dwornikite (H₂NiSO₅), +2% uniaxial strain along [001], other dimensions held; DFT-LDA; magnetic moment 0.22 μB per atom
In₃GaTeSe₃ (Pm), -2.25% biaxial strain in the (001) plane; PET-MAD-S 1.6+D3(BJ) (machine-learned potential); cell volume per atom 28.6 Å^3/atom
ZrGeSi₂O₈ (C2/m), +0.8% biaxial strain in the (001) plane; r2SCAN meta-GGA; effective mass of electrons 1.13 m_e
ScAl₃O₆ (R3), -1% biaxial strain in the (0001) plane; DFT (PBEsol); elastic strain energy 3.205 meV per atom; mean in-plane stress (negative in compression) -5.236 GPa
Au3Zn (Pm-3m); PET-OMat-S (machine-learned potential); cell volume per atom 17.2 Å^3/atom [observed: Au3Zn (Cmce): volume = 16.26 Å³/atom (diffraction)]
YScAlN₃ (Cm); DFT (PBEsol); cell volume per atom 11.3 Å^3/atom
CuGaI₄ (I4̄), +1.5% biaxial strain in the (001) plane; DFT-LDA; calculated energy band gap 1.65 eV
Li₂Pd₂PtSN₈ (C2/m), +0.75% shear strain between [010] and [001]; DFT (PBE); average nearest-neighbor distance ⟨d_NN⟩ 1.898 Å; minimum first-shell coordination distance d_min of Pd 2.048 Å; largest Pd–ligand distance in the first coordination shell 2.091 Å
ordered Co₂Ge₀.₅Si₀.₅ (P6̄m2); DFT (PBEsol); cell volume per atom 10.7 Å^3/atom
Na₆S₅O (P3); WC; E_form -0.97 eV atom⁻¹
NiTa2 (Fm-3m); DFT (PBEsol); density of states N(E) averaged over approximately E_F ± 0.2 eV 1.207 states/eV per atom; Fermi velocity averaged over the Fermi surface 3.183 10⁵ m/s
YScN2 (P-1); DFT-LDA; calculated energy band gap 0.00 eV
Li₂AsBiO₆ (R3); MACE-MPA-0 (machine-learned potential); incompressibility 65 GPa
SiSn (R-3m), -1% biaxial strain in the (11-20) plane; DFT (PBEsol); elastic strain energy 2.241 meV per atom; mean in-plane stress (negative in compression) -1.343 GPa
BiSb₃Se₂Te₄, freestanding sheet; PET-MAD-S 1.6 (machine-learned potential) (remark: without LO-TO splitting); highest-frequency Γ mode without LO–TO splitting 195 1/cm
MgTe (P6₃mc), at 4.5 GPa; DFT (PBE); cell volume per atom 31.0 Å^3/atom
MoCr6Co (P-6m2); MACE-MPA-0 (machine-learned potential); softest optical mode frequency at q = 0 (negative if unstable) -66.04 1/cm
Ag₂Cu₃NiSn₂ (R3m), at 3 GPa; DFT (PBE); density of states N(E) averaged over approximately E_F ± 0.2 eV 0.334 states/eV per atom
sillimanite (Al₂SiO₅); PET-MAD-S 1.6 (machine-learned potential); cell volume per atom 10.4 Å^3/atom [observed: volume = 10.37 Å³/atom (diffraction)]
Ti2Pd3AlI2 (I-4m2); PBE+D3(BJ); lattice parameter along the a axis 3.806 Å; unit cell dimension c 22.83 Å; calculated density 6.987 g cm⁻³; average nearest-neighbor distance ⟨d_NN⟩ 2.729 Å
ordered MgS₀.₅Te₀.₅ (P3m1); PET-OMat-S (machine-learned potential); cell volume per atom 28.3 Å^3/atom
Ag₂In₂Si (Cm), at 8 GPa; DFT-LDA; cell volume per atom 17.4 Å^3/atom
Na₆LiAgS₄ (C2/m); DFT (PBE); calculated direct gap E_g,dir 2.718 eV
ordered Zr₀.₂₅Ti₀.₇₅O₂ (Immm), +2% biaxial strain in the (001) plane; PET-OMat-S (machine-learned potential); cell volume per atom 11.7 Å^3/atom